Calculated properties

Task: estimate the a Pourbaix diagram (r2SCAN+rVV10, with tabulated energies of ions and oxides) result for CdP<sub>2</sub>H<sub>6</sub>I<sub>2</sub> [C2/m] (pH: 7).
Answer: thermodynamic driving force for aqueous decomposition at pH 7 and a potential of 1.23 V 2.55 eV per atom, proportion of atoms other than O and H forming aqueous or gaseous species at 1.23 V and pH 7 100 % and volume ratio of oxygen-containing solid products to the parent phase at pH 7 and 1.23 V 0.0